| crystal | space group | case | method | remark | result | experimental value |
|---|---|---|---|---|---|---|
| ZnBr2 | I41/acd | - | HSE06 hybrid DFT | it relaxed far from the starting structure | formation enthalpy -1.1 eV per atom | formation enthalpy = -328 kJ/mol (298 K) |
| CdCs2Ge3Se8 | P212121 | on the r2SCAN+rVV10 structure | G0W0@r²SCAN | - | calculated minimum direct band gap 2.94 eV | band gap = 2.49 eV (orthorhombic) |
| Nb3KO8 | Cmcm | - | LAK | without LO-TO splitting | maximum zone-center phonon frequency (no LO-TO splitting) 989 cm^-1 | - |
| Ga2Ru | Fddd | - | PBE+D3 | - | formation enthalpy -0.4 eV per atom | formation enthalpy = -123 kJ/mol (give or take 0.017, by direct synthesis calorimetry) |
| UN | Fm-3m | - | PBE0 | - | volume 15 Å3/atom | volume = 14.62 Å³/atom (diffraction) |
| rutile MgF2 | P42/mnm | - | PET-OMATPES (a learned potential that was trained on r²SCAN), at its own relaxed structure and not DFT's | - | volume 11 Å3/atom | volume = 10.73 Å³/atom (diffraction) |
| 2H-SnS2 | P-3m1 | - | r²SCAN+D4 | - | elastic stiffness c33 25.5 GPa; elastic stiffness c44 8.2 GPa; elastic stiffness c66 49.4 GPa | C33 = 39 GPa (2H (also labelled 1T), trigonal berndtite, single crystal, 295 K, rho*v_L^2 from time-domain Brillouin scattering velocity) |
| chalcopyrite AgFeSe2 | I-42d | - | OFR2 | - | formation enthalpy -0.2 eV per atom | - |
| Sn4Ba8S15 | Pca21 | - | r²SCAN+D4 | - | a-axis length 28.821 Å; length of lattice vector b 8.556 Å; length of lattice vector c 25.496 Å | - |
| Ni3(BO3)2 | Pnnm | - | r²SCAN0 | - | calculated E_gap 6.8 eV | - |
| wurtzite MgTe | - | - | r²SCAN+D4 | - | volume 33 Å3/atom | volume = 33.00 Å³/atom (diffraction) |
| As2O5 | P212121 | - | r²SCAN+D3 | - | formation enthalpy -1.2 eV per atom | formation enthalpy = -221.1 kcal/mol (298 K) |